NiAl (nickel monoaluminide) in R-3m, under biaxial strain of +3% in the (0001) plane; MEAM (force field); strain energy Es: 7.032 meV per atom; mean in-plane stress (negative in compression): 3.003 GPa
Ru3NiGe6 in P-4c2; PBE; volume per atom: 15.4 Å³/atom
GeBi2Te4, 2D form, biaxially strained in plane by +4%; r²SCAN+SOC; strain energy Es: 22.21 meV per atom; average in-plane stress (tensile positive): 3.521 N/m
Co4NbTi in F-43m; WC; DOS near EF (about ±0.2 eV): 1.504 states/eV per atom; maximum site-projected spin moment: 0.000 Bohr magnetons
GaSe (gallium selenide), 2D form; MS2; electron affinity: 3.54 eV
Na2PdC2 in P-3m1, +1% biaxial strain in the (0001) plane; GLLB-SC (remark: doubtful); mh* (harmonic average over directions): 0.818 m_0
AgGaCl4 (silver tetrachlorogallate) in C2/m; MACE-MPA-0+D3(BJ) (machine-learned potential); minimum optical phonon frequency ω_min at the Γ point (imaginary modes negative): 27.55 cm^-1
AuPt in R-3m; LAK (remark: doubtful: it includes the strain energy of another functional's geometry); E − E(Pm): -33.86 meV per atom
WGePt in Amm2; PBE; DOS near EF (about ±0.4 eV): 0.518 states/eV per atom
Ba2CaTi3O9 in Cmmm; MACE-MPA-0+D3(BJ) (machine-learned potential); bulk modulus B0: 183 GPa
In2GaAl3N6 in Cm, -2.25% biaxial strain in the (001) plane; TPSS; computed bandgap: 1.65 eV
NiAg in P3m1; MACE-MPA-0 (machine-learned potential); volume per atom: 14.6 Å³/atom
anatase hafnium oxide; r2SCAN; ΔHf: -3.90 eV/atom; vs lab value: HfO2 (monoclinic, P21/c): formation enthalpy = -1144.7 kJ/mol (298 K)
ordered In0.25Ga0.25Al0.5N in I-4, at 5 gigapascals; PBEsol (remark: without LO-TO splitting); highest Γ-point phonon frequency: 732 cm^-1
NiBrI in R3m, under biaxial strain of +1% in the (0001) plane; LDA (remark: doubtful: the gap is so narrow that the bands may be crossed or inverted); computed bandgap: 0.14 eV
PtSe in Fm-3m; PBEsol; elastic stiffness c44: 10.46 GPa; Poisson's ratio (Voigt–Reuss–Hill average): 0.401
spinel zinc thiochromite in Fd-3m, under biaxial strain of -1.6% in the (001) plane; PBE; ρ: 3.981 g cm⁻³; average nearest-neighbor distance: 2.353 angstrom; d_min(Cr–first shell): 2.390 angstrom; longest Cr bond length in the first coordination shell: 2.411 angstrom; strain component in the direction normal to (001): 1.592 %; vs lab value: unstrained ZnCr2S4 (kalininite, spinel, Fd-3m): density = 4.045 g/cm³ (natural mineral with minor Cu, V and Sb, calculated from X-ray cell)
HfGeTi2O8 in Pmm2, under biaxial strain of -1% in the (001) plane; rVV10; computed minimum direct energy gap: 2.079 eV
Ti5NbC2N2 in C2; PBEsol; DOS near EF (about ±0.2 eV): 0.604 states/eV per atom
Pb3Si2C3 in P3m1; r2SCAN; DOS near EF (about ±0.2 eV): 0.310 states/eV per atom
CrTiO3 in R32, under biaxial strain of +1% in the (0001) plane; PBE; lattice parameter a: 5.041 angstrom; c-axis lattice parameter: 13.97 angstrom; ρ: 4.790 g cm⁻³; average nearest-neighbor distance: 2.000 angstrom; d_min(Cr–first shell): 1.988 angstrom; longest Cr bond length in the first coordination shell: 2.043 angstrom
CdSnO3 (cadmium metastannate) in R32, under biaxial strain of +1.5% in the (11-20) plane; MACE-MPA-0+D3(BJ) (machine-learned potential); volume per atom: 13.3 Å³/atom
GaAgSTe in Fmmm, at 1 gigapascals; PBEsol; volume per atom: 20.7 Å³/atom
Li3BiS3 in R3c, at 5 GPa; PBEsol; ΔV/V: -13.55 %
ferroelectric orthorhombic zirconia, under biaxial strain of +1% in the (100) plane; PBEsol; static dielectric constant ε0: 27.2; vs lab value: ZrO2 (phase not stated): static permittivity = 24 (approximate, gate dielectric)
ZrRbCsCl6 in F-43m; PBE; arithmetic mean of the Voigt and Reuss shear moduli: 4.45 GPa; E_Hill: 11.47 GPa; elastic stiffness c11: 13.90 GPa; elastic stiffness c12: 6.54 GPa; elastic stiffness c44: 5.06 GPa
PbSc2MgO6 in P-6m2; PBE (remark: doubtful); mh* (harmonic average over directions): 3.551 m_0
SnGeSi in P3m1, -2% [11-20] uniaxial strain; PET-OMAD-S (machine-learned potential); strain energy Es: 2.763 meV per atom; uniaxial stress (tension positive): -1.733 GPa
CdSr3F8 in Pm-3m; PBE; ΔHf: -3.48 eV/atom
Co (cobalt) in Fm-3m; LDA; DOS near EF (about ±0.2 eV): 1.217 states/eV per atom; average electron speed at the Fermi level: 3.568 10⁵ m/s; spin polarization near the Fermi level: -73.62 %; maximum site-projected spin moment: 1.643 Bohr magnetons; vs lab value: Co (cubic close-packed (fcc), nanocrystalline, Fm-3m): ordered moment = 1.8 μB (film, 21.6 nm, for Co, 300 K, SQUID magnetometry)
InSc2Y2N5 in C2/m; PBE; conduction-band effective mass: 0.36 m_0
WO2 (tungsten dioxide) in R3m; HSEsol; computed minimum direct energy gap: 2.170 eV